{"compound": "InGaB2N4", "space_group": "R3m", "method": "PET-MAD-S 1.6 (machine-learned potential)", "formation energy [eV per atom]": -0.27}
{"compound": "LaRhSiN", "space_group": "P4/nmm", "method": "DFT-PBEsol", "bulk modulus [GPa]": 161}
{"compound": "Sc3Sb2Se", "space_group": "Immm", "system": "-2.4% strain applied along the [100] axis", "method": "PET-OMAD-S (machine-learned potential)", "volume [Å³ per atom]": 22.6}
{"compound": "MgZnO2", "space_group": "P-6m2", "method": "DFT-r2SCAN", "volume [Å³ per atom]": 11.2}
{"compound": "Cs2Ag2SeTe", "space_group": "P-6m2", "method": "DFT-HSE06", "computed band gap [eV]": 0.83}
{"compound": "NiCu", "space_group": "Pmma", "method": "DFT-r2SCAN", "volume [Å³ per atom]": 10.9}
{"compound": "AuSbSn", "space_group": "F-43m", "method": "DFT-PBEsol", "remark": "without LO-TO splitting", "highest zone-center phonon frequency [cm⁻¹]": 100}
{"compound": "K3In2Cl5", "space_group": "I4/mmm", "method": "TPSS", "remark": "doubtful: it includes the strain energy of another functional's geometry", "formation energy [eV per atom]": -1.50}
{"compound": "MgZn3Se2Te2", "space_group": "P3m1", "system": "-3.6% biaxial strain in (0001), no Poisson relaxation", "method": "evGW@r2SCAN", "computed smallest direct gap [eV]": 2.385}
{"compound": "Hf4RhZn", "space_group": "P4/mmm", "method": "DFT-r2SCAN", "density of states within about 0.4 eV of the Fermi level [states/eV per atom]": 0.593}
{"compound": "TaNbAs4", "space_group": "Cm", "system": "+3% uniaxial strain along [001], other dimensions held", "method": "MACE-MPA-0 (machine-learned potential)", "energy relative to the unstrained cell [meV/atom]": 11.39, "uniaxial stress, positive in tension [GPa]": 6.506}
{"compound": "AgGa2Ge", "space_group": "P4/mmm", "method": "DFT-r2SCAN", "remark": "doubtful: it relaxed to a cell whose proportions differ from the given one's by over 8%; without LO-TO splitting", "highest zone-center phonon frequency [cm⁻¹]": 139}
{"compound": "Ta3Rh5", "space_group": "Cmmm", "system": "+1.6% biaxial strain in (001), no Poisson relaxation", "method": "MACE-MPA-0 (machine-learned potential)", "energy relative to the unstrained cell [meV/atom]": 12.03, "mean in-plane stress, positive in tension [GPa]": 7.485}
{"compound": "Hf3TaCN3", "space_group": "Pmm2", "method": "DFT-PBEsol", "lowest optical phonon at the zone centre (negative if imaginary) [cm⁻¹]": 102.8, "electron-phonon coupling constant λ": 0.845, "electrons' mean free path at 300 K [nm]": 4.257}
{"compound": "Ge5Sn3", "space_group": "R3m", "method": "DFT-HSE06", "density of states within about 0.2 eV of the Fermi level [states/eV per atom]": 0.030}
{"compound": "YTl2BiS4", "space_group": "P2/m", "method": "DFT-PBEsol", "remark": "doubtful", "static dielectric constant": 41.0}
{"compound": "Cd2Hg2SeTe3", "space_group": "Pmm2", "method": "PET-OMat-S (machine-learned potential)", "lowest optical phonon at the zone centre (negative if imaginary) [cm⁻¹]": 23.21, "mean lattice thermal conductivity at 300 K [W/(m K)]": 1.175, "mean lattice thermal conductivity at 300 K with a single isotope of each element [W/(m K)]": 1.178}
{"compound": "Ba2SCl2", "space_group": "P-3m1", "method": "DFT (LDA)", "mean electron effective mass [electron masses]": 0.59}
{"compound": "spinel ZnGa2O4", "system": "-1.5% strain applied along the [110] axis", "method": "GFN1-xTB (tight binding)", "remark": "without LO-TO splitting", "highest zone-center phonon frequency [cm⁻¹]": 511, "lab value": "unstrained ZnGa2O4 (Fd-3m): highest zone-centre phonon 714 cm⁻¹ (Raman)"}
{"compound": "Zn4SSeTe2", "space_group": "Pmm2", "method": "DFT-r2SCAN", "formation energy [eV per atom]": -0.38}
{"compound": "zinc-blende BeS", "space_group": "F-43m", "system": "+1.5% biaxial strain in the (110) plane", "method": "DFT-r2SCAN", "energy relative to the unstrained cell [meV/atom]": 4.329, "mean in-plane stress, positive in tension [GPa]": 3.242}
{"compound": "CaN6", "space_group": "P21/m", "method": "DFT-r2SCAN", "remark": "doubtful: two programs disagree under PBEsol", "formation energy [eV per atom]": -0.17, "lab value": "CaN6 (Fddd): formation enthalpy 3.5 kcal/mol (298 K)"}
{"compound": "AlP", "space_group": "Cmc21", "method": "GFN1-xTB (tight binding)", "volume [Å³ per atom]": 21.5}
{"compound": "Au3Cu", "space_group": "I4/mmm", "system": "biaxially strained by +1.2% in the (100) plane", "method": "r2SCAN+D4", "volume [Å³ per atom]": 16.0, "lab value": "unstrained Au3Cu (Pm-3m): volume 15.58 Å³/atom (diffraction)"}
{"compound": "Lu2BiAsO8", "space_group": "C2", "system": "+2.4% biaxial strain in the (001) plane, other dimensions held", "method": "DFT-r2SCAN", "mean distance to the nearest neighbour [Å]": 1.940, "shortest distance from As to its first shell of neighbours [Å]": 1.721, "longest distance from As to its first shell of neighbours [Å]": 1.721}
{"compound": "BaSc2HfO6", "space_group": "R3", "method": "DFT-PBEsol", "volume [Å³ per atom]": 13.1}
{"compound": "NaTaOCl4", "space_group": "C2", "method": "rVV10", "volume [Å³ per atom]": 22.6}
{"compound": "La3AlO", "space_group": "P4/mmm", "method": "SCAN+rVV10", "formation energy [eV per atom]": -1.38}
{"compound": "SrCaIr4Ge4", "space_group": "Cmmm", "method": "LDA+U", "density of states within about 0.2 eV of the Fermi level [states/eV per atom]": 0.274}
{"compound": "HfNi2Cu", "space_group": "P4/mmm", "method": "OFR2", "density of states within about 0.2 eV of the Fermi level [states/eV per atom]": 0.297, "mean Fermi velocity [10⁵ m/s]": 5.692}
{"compound": "LaTaO4", "space_group": "Cmc21", "method": "DFT-HSE06", "computed band gap [eV]": 4.95}
{"compound": "Sc4HfZrCo6", "space_group": "I4/mmm", "method": "DFT-HSE06", "formation energy [eV per atom]": -0.52}